DFT results

Compound  Space group  System  Functional  Remark  Result  lab value
Na₂HfBrI₅  I4mm, #107  -  DFT-r2SCAN  -  calculated density 3.793 g/cm³; average distance from each atom to its closest neighbor 2.874 angstrom; lattice parameter a 8.299 angstrom; c lattice constant 11.94 angstrom; average of the 12 shortest interatomic distances from the Na site 4.196 angstrom  -
Ti₂HfNi  P4/mmm, #123  -  DFT-r2SCAN  -  in-plane ρλ product 11.62 10⁻¹⁶ Ω m²; c-axis resistivity–mean free path product 13.34 10⁻¹⁶ Ω m²  -
Zn₂PdNi  P4/mmm, #123  -  DFT-HSE06  -  Voigt–Reuss–Hill shear modulus 71.38 GPa; VRH-averaged elastic modulus E 184.6 GPa; second-order elastic constant C11 229.7 GPa; second-order elastic constant C12 89.49 GPa; second-order elastic constant C13 123.5 GPa; second-order elastic constant C33 203.3 GPa  -
Ba₂Cu₂In  Immm, #71  -  PET-OMat-S (machine-learned potential)  doubtful: it relaxed to a cell whose proportions differ from the given one's by over 8%  enthalpy of formation -0.2 eV/atom  -
LiInSe₂  R3̄m, #166  -  LAK  -  average volume per atom 23 A^3/atom  -
BaCaAuP  F4̄3m, #216  -  SCAN  -  average volume per atom 27 A^3/atom  -
MgHgS₂  Pmn2₁, #31  -  DFT-PBEsol  doubtful  average high-frequency dielectric constant 6.447; direction-averaged n(0) 2.539  -
MgCdZnSe3  Imm2  -  PBEsol+D3(BJ)  -  average volume per atom 25 A^3/atom  -
Mg2Pb4Se5Te  P3m1  -  r²SCAN+SOC  -  conduction-band effective mass 0.46 mₑ  -
AuCu  I4₁/amd, #141  -  MACE-MPA-0 (machine-learned potential)  -  average volume per atom 15 A^3/atom  AuCu (P4/mmm): volume = 14.39 Å³/atom (diffraction)
MgHg3S4  P-43m  -  MGGAC  -  directional harmonic mean hole mass ⟨1/mh*⟩⁻¹ 0.390 mₑ  -
Pd3Se2  R32  at 2.5 GPa  DFT-HSE06  -  average DOS within approximately ±0.2 eV of the Fermi level 0.284 states/eV per atom  -
SiSSe  Cc, #9  -  MS1  -  average volume per atom 25 A^3/atom  -
Ti2W  I4/mmm  +3% biaxial strain in the (001) plane  DFT-r2SCAN  -  average DOS within approximately ±0.2 eV of the Fermi level 1.704 states/eV per atom; Fermi velocity averaged over the Fermi surface 2.571 10⁵ m/s; energy relative to the unstrained structure 15.07 meV atom⁻¹; average in-plane stress (tensile positive) 3.912 GPa  -
Au3In  Pmmn  -1.5% biaxial strain in the (001) plane  DFT-HSE06  -  average volume per atom 18 A^3/atom  unstrained Au3In (Pmmn): volume = 17.98 Å³/atom (diffraction)
B5N2P2Sb  R3m  -  PET-OMat-S (machine-learned potential)  -  second-order elastic constant C44 89.12 GPa; Poisson's ratio (Hill) 0.372  -
AgGaGeSe4  I-4  -1.2% uniaxial strain along [100]  DFT-PBEsol  -  computed Eg 1.0 eV  unstrained Ag0.5Ga0.5Ge0.5Se2 (alloy, I-42d): band gap = 1.85 eV (optical absorption)
W  Pm-3n  +2.4% biaxial strain in the (110) plane, other dimensions held  rMS-RPBEl  -  average DOS within approximately ±0.2 eV of the Fermi level 0.317 states/eV per atom  -
NbOCl₂Br  C2/m, #12  at a pressure of 2 GPa  rVV10  -  lowest optical phonon frequency at Γ (imaginary shown as negative) -81.38 1/cm  -
V₆AgNi  Pm3̄, #200  -  PET-OMat-S (machine-learned potential)  -  Voigt–Reuss–Hill shear modulus 70.91 GPa; VRH-averaged elastic modulus E 187.1 GPa; second-order elastic constant C11 318.8 GPa; second-order elastic constant C12 99.66 GPa; second-order elastic constant C44 52.61 GPa; Poisson's ratio (Hill) 0.319  -
Sr₂H₄SeS₃  Cm, #8  -1% [001] uniaxial strain  HSE06+D3(BJ)  -  lowest optical phonon frequency at Γ (imaginary shown as negative) 11.32 1/cm  -
In₂Ga₂As₃Sb  Amm2, #38  -  PET-MAD-S 1.6 (machine-learned potential)  without LO-TO splitting  maximum zone-center phonon frequency (no LO-TO splitting) 233 1/cm  -
LaPdCuZn  R3m  -3.6% biaxial strain in the (11-20) plane  HISS  -  computed Eg 0.0 eV  -
CsSbCl6  R-3  +2.4% biaxial strain in the (0001) plane, other dimensions held  WC  -  computed Eg 2.0 eV  -
Cs₂MoOF₅  I4mm, #107  (001) in-plane biaxial strain of -1.2%  DFT-r2SCAN  without LO-TO splitting  maximum zone-center phonon frequency (no LO-TO splitting) 953 1/cm  -
NaSr₂InI₂Br₄  P1, #1  at a pressure of 1 GPa  DFT-r2SCAN  -  static dielectric constant ε0 8  -
Sr2ScAgO4  P4/mmm  -  DFT-PBEsol  without LO-TO splitting  maximum zone-center phonon frequency (no LO-TO splitting) 649 1/cm  -
RhPtAl₂  Cmmm, #65  cell parameters taken from RhNiAl₂  DFT-HSE06  doubtful: it relaxed to a cell whose proportions differ from the given one's by over 8%  lowest optical phonon frequency at Γ (imaginary shown as negative) 86.60 1/cm  -
BaPdZn₂Ge  Imm2, #44  at a pressure of 2 GPa  DFT-PBEsol  without LO-TO splitting  maximum zone-center phonon frequency (no LO-TO splitting) 210 1/cm  -
CdMg₄Se₄Te  Imm2, #44  -  DFT-r2SCAN  -  conduction-band effective mass 0.20 mₑ  -
Nb₃VAu₄Al₄  C2/m, #12  -  DFT-r2SCAN  -  average volume per atom 16 A^3/atom  -
HfTiZnCu  P4mm, #99  -  DFT-PBEsol  -  average volume per atom 16 A^3/atom  -